WC-type TaN
functional: PET-OMAD-S (machine-learned potential)
elastic stiffness c44: 184.1 GPa
Poisson's ratio (Voigt–Reuss–Hill average): 0.239
longitudinal wave velocity of the polycrystalline aggregate: 6.178 km s⁻¹
transverse sound velocity v_t of the polycrystalline aggregate: 3.620 km s⁻¹
θ_D from elastic constants: 543.4 K

rock-salt YSe
functional: LDA
density of states N(E) averaged over approximately E_F ± 0.2 eV: 0.480 states/eV per atom
average band velocity magnitude at E_F: 8.702 10⁵ m/s
unscreened plasma energy averaged over polarisation directions: 6.629 eV
product of resistivity and electron mean free path, averaged over directions: 10.29 10⁻¹⁶ Ω m²

TaNbP2 (Pc)
functional: PET-OMAD-S (machine-learned potential)
bulk modulus K: 189 GPa

SiTiN2 (P4/nmm, #129)
functional: PBEsol
crystallographic density D_x: 4.927 g/cc
average nearest-neighbor distance ⟨d_NN⟩: 1.887 Å
a: 2.897 Å
length of lattice vector c: 8.349 Å
avg. NN distance at the Si site (6 neighbors): 1.986 Å

BaCd2P2 (P-3m1)
functional: PBEsol
elastic stiffness c33: 99.70 GPa
elastic stiffness c44: 31.26 GPa
Poisson's ratio (Voigt–Reuss–Hill average): 0.251
longitudinal wave velocity of the polycrystalline aggregate: 4.293 km s⁻¹
transverse sound velocity v_t of the polycrystalline aggregate: 2.475 km s⁻¹
θ_D from elastic constants: 280.8 K

HfZrB2 (P4/mmm, #123)
functional: PBE
remark: without LO-TO splitting
highest-frequency Γ mode without LO–TO splitting: 542 cm^-1

KTcS4 (I41/a, #88)
functional: r²SCAN
average volume per atom: 29 Å³/atom

hexagonal GaP
functional: PBE
average volume per atom: 21 Å³/atom
experimental value: GaP (F-43m): volume 20.24 Å³/atom (diffraction)